Simulation summary

PBEsol run on monoclinic Mg2Rh [C2/c, no. 15] finished: electrical resistivity at 300 K = 14 μΩ cm
MACE-MPA-0 (machine-learned potential) run on rhombohedral In5As2Sb3 [R3m, no. 160] finished: B_0 = 44 GPa
PET-OMAD-S+D3(BJ) (machine-learned potential) run on stannite Cu2ZnSnSe4 finished: average volume per atom = 22 Å3/atom; vs observed: volume = 22.93 Å³/atom (diffraction)
MACE-MPA-0 (machine-learned potential) run on cubic NaAg3HfS4 [P-43m, no. 215] (remark: without LO-TO splitting) finished: highest-frequency Γ mode without LO–TO splitting = 356 cm^-1
TASK run on monoclinic K2Na2PbO4 [C2/m, no. 12] (remark: doubtful) finished: m_h* (harmonic average over directions) = 3.862 m₀
LDA run on CSi3 [P2/m] finished: average volume per atom = 14 Å3/atom
HSE06 run on YCoIn5 [P4/mmm] finished: ΔE_f = -0.2 eV/atom
PBEsol run on orthorhombic InAl2N3 [Imm2, no. 44] finished: average volume per atom = 12 Å3/atom
PET-MAD-S 1.6 (machine-learned potential) run on orthorhombic C3Ge2Si [Imm2, no. 44] finished: min. optical phonon freq. at Γ (imag. as negative) = 185.6 cm^-1, Tr(κ_L)/3 at 300 K = 122.3 W m-1 K-1, isotopically pure lattice thermal conductivity κ_pure at 300 K, averaged over x, y and z = 156.3 W m-1 K-1
PBEsol run on Ta2TiC3 [Immm] finished: e-ph coupling constant = 0.534, 300 K electron mean free path = 6.331 nm
PBEsol+D3(BJ) run on rhombohedral ZnCN2 [R-3m, no. 166] (remark: doubtful) finished: m_h* (harmonic average over directions) = 0.826 m₀
PET-MAD-S 1.6+D3(BJ) (machine-learned potential) run on rhombohedral Ag2ZrCl6 [R-3, no. 148], (0001)-plane biaxial strain: -2% (remark: without LO-TO splitting) finished: highest-frequency Γ mode without LO–TO splitting = 326 cm^-1
PBEsol run on tetragonal ZnSe [P4_2/mnm, no. 136] finished: direction-averaged n(0) = 2.628, Δn (n_e − n_o) = 0.008; vs observed: ZnSe (F-43m): refractive index = 2.4 (at 2500 nm)
SevenNet-0 (machine-learned potential) run on monoclinic W2GaC [Cm, no. 8] finished: average volume per atom = 13 Å3/atom
LDA run on rhombohedral CaY2SnO6 [R3, no. 146], (10-10)-plane biaxial strain: +4.5% finished: energy relative to the unstrained structure = 34.55 meV per atom, mean in-plane stress σ_∥ (positive = tensile) = 8.909 GPa
PBEsol run on TiNbRu6 [P4/mmm] finished: average DOS within approximately ±0.2 eV of the Fermi level = 1.208 states/eV per atom, polycrystalline shear modulus in the Voigt-Reuss-Hill approximation = 130.2 GPa, E_VRH = 339.1 GPa, elastic stiffness c11 = 408.5 GPa, elastic stiffness c12 = 218.5 GPa, elastic stiffness c13 = 230.5 GPa
PBEsol run on rhombohedral In5PAs2Sb2 [R3m, no. 160] finished: B_0 = 51 GPa
TPSSh run on monoclinic HfRuI2Br4 [C2/m, no. 12] (remark: doubtful) finished: theoretical energy gap = 2.3 eV
HSE06 run on Zr2ZnGe [P4/mmm] (remark: doubtful: it includes the strain energy of another functional's geometry) finished: ΔE_f = -0.4 eV/atom
r2SCAN run on SnO2 [C2/m] finished: mean first-shell distance ⟨R⟩ for the Sn site = 2.059 Å
r2SCAN-L run on epsilon-Ti2N, (110)-plane biaxial strain: -3% finished: average DOS within approximately ±0.2 eV of the Fermi level = 0.467 states/eV per atom, energy relative to the unstrained structure = 36.52 meV per atom, mean in-plane stress σ_∥ (positive = tensile) = -16.56 GPa
r2SCAN run on TaV2W2Mo [Amm2] finished: average DOS within approximately ±0.2 eV of the Fermi level = 0.832 states/eV per atom, direction-averaged Drude plasma frequency = 6.538 eV, product of resistivity and electron mean free path, averaged over directions = 6.900 10⁻¹⁶ Ω m²
r2SCAN run on tetragonal Pt5GaP [P4/mmm, no. 123], uniaxial strain ε = -1.5% along [110] finished: average volume per atom = 15 Å3/atom
HSE06 run on rhombohedral Na2TiTeO6 [R-3, no. 148] (remark: without LO-TO splitting) finished: highest-frequency Γ mode without LO–TO splitting = 891 cm^-1